First-principles data

Al2SnS in #122
functional: DFT (LDA)
theoretical smallest valence-to-conduction band gap at the same k-point: 1.056 eV

ZrAs2O6F2 in #164, under 4 GPa pressure
functional: rVV10
lowest optical phonon frequency at Γ (imaginary shown as negative): 62.07 cm⁻¹

montroydite (HgO) in Pnma, -1% biaxial strain in the (001) plane
functional: PBEsol+D3(BJ)
remark: doubtful: it relaxed to a cell whose proportions differ from the given one's by over 8%
mean atomic volume: 14 A^3/atom
experiment: unstrained HgO (Pnma): volume = 16.07 Å³/atom (diffraction)

Ba2Zn2AsSbF2 in #99, [100] axis strained by -1.5%, remaining dimensions unchanged
functional: GAM
theoretical bandgap: 0.2 eV